With r2SCAN0, we obtain for tetragonal Rb2LiAlF6 (P4/mmm, no. 123) a calculated energy gap of 8.65 eV.

Calculations on orthorhombic MgRhIr2 (Imm2, no. 44) with DFT (r2SCAN) yield an atomic volume of 14.3 Å3/atom.

With DFT (r2SCAN), we obtain for rhombohedral Ba4Ti3SiO12 (R-3m, no. 166) a calculated min. direct gap of 2.05 eV.

With r2SCAN+U, we obtain for monoclinic Li7Co3O10 (C2/m, no. 12) an atomic volume of 8.0 Å3/atom.

With evGW0 from r2SCAN, we obtain for orthorhombic Be2B2O5 (Ccc2, no. 37) a minimum vertical QP gap in eigenvalue-only self-consistent GW with fixed W (evGW0) of 10.95 eV.

Calculations on Lu4Zn15 (C2/m) with DFT (r2SCAN) yield an E_form of -0.32 eV atom⁻¹.

Calculations on spinel MnFe2O4 (Fd-3m, no. 227) with DFT (r2SCAN) yield an atomic volume of 10.8 Å3/atom. In the lab, MnFe2O4 (Fd-3m) shows a volume of 10.96 Å³/atom (diffraction).

Calculations on rhombohedral WMo3Se4I4 (R3m, no. 160) with optB86b-vdW yield an atomic volume of 24.1 Å3/atom.

With hybrid DFT (HSE06), we obtain for orthorhombic Li2SiS3 (Cmc21, no. 36) a calculated energy gap of 4.13 eV.

Calculations on cubic LiH (Fm-3m, no. 225) with DFT-PBEsol yield a net magnetic moment μ of 0.00 μB per atom.

With DFT (r2SCAN), we obtain for NaSn3Ge2 (P-421m) an atomic volume of 25.9 Å3/atom.

Calculations on rhombohedral Li3NiCo4O8 (R-3m, no. 166) with DFT (r2SCAN) yield a crystal density of 5.47 g/cc, a formation energy with respect to competing phases of 44 meV/atom and an E_coh of 4.75 eV atom⁻¹.

With G0W0 with spin-orbit coupling, we obtain for RbBiF6 (R-3) a calculated energy gap of 7.43 eV.

Calculations on triclinic Hg2B6O11 (P1, no. 1) with DFT-PBE yield a crystal density of 1.53 g/cc and an E_coh of 5.74 eV atom⁻¹.

With r2SCAN+U+rVV10, we obtain for Rb2WCl6 (I4/mmm) a largest atom-resolved magnetic moment of 1.26 μB, a magnetisation μ_0M of 0.00 T and a min(E_non-FM) − E_FM of -2 meV per magnetic atom.

With DFT (r2SCAN), we obtain for rhombohedral CsLuCd3Te5 (R3m, no. 160) an E_form of -0.96 eV atom⁻¹.